PBEsol run on LiSrLaHf3O9 [#156] finished: calculated energy gap = 3.39 eV
PBE run on ZrPCl [#156], (0001) in-plane biaxial strain of +1.2% finished: calculated energy gap = 1.78 eV
PBE0@PBE run on zinc blende Si0.5Ge0.5 [#216], (110) in-plane biaxial strain of -0.8% finished: calculated energy gap = 1.58 eV; vs experimental value: Si0.5Ge0.5 (alloy, amorphous): optical gap = 1.45 eV (film, hydrogenated a-Si,Ge:H, about 50 at.% Ge, glow discharge, Tauc plot)
HSE06@PBE run on Li2GeO3 (lithium metagermanate) [#36], (001) in-plane biaxial strain of -2.4% finished: calculated energy gap = 5.63 eV; vs experimental value: unstrained Li2GeO3 (Cmc21): optical gap = 6.0 eV
PBEsol run on TiW [#221], [111] axis strained by +2.4%, remaining dimensions unchanged finished: calculated energy gap = 0.00 eV
r2SCAN run on PbZnSTe [#123], under 1.5 GPa pressure finished: calculated energy gap = 0.00 eV
r2SCAN+D3(BJ)-ATM run on TiSiC2 [#160], +1.6% axial strain in the [0001] direction finished: calculated energy gap = 1.51 eV
HSE06@PBE run on InGaN2 [Cm], -0.5% uniaxial strain along [010] finished: calculated energy gap = 1.34 eV; vs experimental value: In0.5Ga0.5N (alloy, wurtzite, P63mc): band gap = 1.75 eV (film, 295 K, optical absorption)